Simulation summary

1. AlCMo2 [R3m], substitutional Mn impurity at the Mo site (site 2 of 2), 1 in 14: r2SCAN meta-GGA unit-cell parameter a 2.998 Å, cell length c 20.27 Å, average of the 3 shortest interatomic distances from the doping site 2.069 Å, change in average atomic volume -0.600 %
2. (010)-oriented Al4CuPdY2 surface [Amm2], 4.2 Å film: r2SCAN meta-GGA vacuum work function 3.81 eV
3. (100)-oriented InO4Ta surface [Cmmm], 13.5 Å film: r²SCAN+D3(BJ)-ATM surface formation energy 2.34 J/m²
4. AlAs2In3P2 [C2], neutral interstitial In, 32-atom cell, from the pure elements: AM05 (remark: doubtful: it includes the strain energy of another functional's geometry) formation energy 3.23 eV
5. La3Si4Y [Amm2]: MACE-MPA-0 (machine-learned potential) transverse elastic wave velocity in the polycrystal 2.903 km s⁻¹, Debye temperature from elastic constants 328.3 K
6. CsKZnSn [Ama2], neutral Zn vacancy, 32-atom cell: r2SCAN meta-GGA mean outward displacement of first-shell atoms from the defect site -0.978 Å, maximum host-atom displacement 1.028 Å
7. HfZrSi4 [P-1]: PET-OMAD-S (machine-learned potential) V/N 16.1 Å³/atom
8. CoFe3P4 [Pm], substitutional Mn impurity at the Co site, 1 in 4: r2SCAN meta-GGA (remark: doubtful) substitution energy 0.18 eV
9. HgS2TeZn2 [P3m1], substitutional Sb impurity at the Te site (next to 4 Zn), 1 in 8: DFT-LDA (remark: doubtful) total spin moment ms of the cell 0.000 μ_B, largest local magnetic moment (spin contribution) 0.000 μ_B
10. AlCTiW [P-6m2], neutral W-on-Ti antisite defect, 32-atom cell: DFT (PBEsol) electronic density of states near the Fermi level (within about 0.4 eV) 0.451 states/eV per atom
11. Zr2CrN3 [Immm]: DFT (PBEsol) V/N 10.9 Å³/atom
12. Rb2PtAs2 [Cmcm], (100) surface, 6.6 Å film: r2SCAN meta-GGA IP 1.51 eV
13. Ge3Si2Sn [P-4m2], neutral vacant Ge site (site 4 of 4), 24-atom cell, from the pure elements: r2SCAN meta-GGA (remark: doubtful) formation energy 1.39 eV
14. ordered GaP0.25As0.75 [P-4m2], neutral P-on-As antisite defect (site 2 of 2), 32-atom cell: r2SCAN meta-GGA computed largest energy gap near the Fermi level 1.286 eV, computed energy of the lowest unoccupied state relative to the highest occupied state 1.286 eV; vs lab value: GaP0.25As0.75 (alloy, F-43m): band gap = 1.72 eV (film, photoluminescence)
15. AgInPt6 [P4/mmm], neutral Pt-on-In antisite defect, 32-atom cell: r²SCAN+SOC electronic density of states near the Fermi level (within about 0.4 eV) 0.851 states/eV per atom
16. Ag3PS4 [Pmn21]: HSE06 hybrid DFT computed largest energy gap near the Fermi level 2.208 eV, computed energy of the lowest unoccupied state relative to the highest occupied state 2.208 eV; vs lab value: band gap = 2.43 eV (powder, diffuse reflectance)
17. ordered TiS0.5Te1.5 [Pm], substitutional Sb impurity at the Te site (site 2 of 3), 1 in 12: rVV10 electronic density of states near the Fermi level (within about 0.4 eV) 0.515 states/eV per atom
18. (100)-oriented Co5Ni2Rh surface [Pmmn], 4.0 Å film: PBEsol+DMFT largest persistent d-electron local moment in the paramagnet 1.212 μ_B, maximum instantaneous local moment of a d shell 1.756 μ_B, quasiparticle mass enhancement 2.763
19. (100)-oriented AgCa2 surface [I4/mmm], 3.7 Å film: r²SCAN+SOC (remark: doubtful: it includes the strain energy of another functional's geometry) surface formation energy 0.75 J/m²
20. PtSe4 [P21/c], freestanding sheet, 1 layer: HSE06+D3(BJ) (remark: doubtful) computed smallest direct gap 0.852 eV
21. Ca2Cu3 [P-3m1], (10-10) surface, 10.6 Å film: vdW-DF-cx surface formation energy 1.37 J/m²
22. Mn2Nb3Ru [P4/mmm], substitutional W impurity at the Nb site (next to 8 Mn and 6 Nb), 1 in 12: HSE12 electronic density of states near the Fermi level (within about 0.4 eV) 0.357 states/eV per atom
23. Ag2AlBaSe4 [I222], neutral Ag-on-Al antisite defect, 32-atom cell: DFT (PBEsol) electronic density of states near the Fermi level (within about 0.4 eV) 0.412 states/eV per atom
24. HgK2SeTe [P21/m]: DFT (PBEsol) electron effective mass m* 0.17 m_e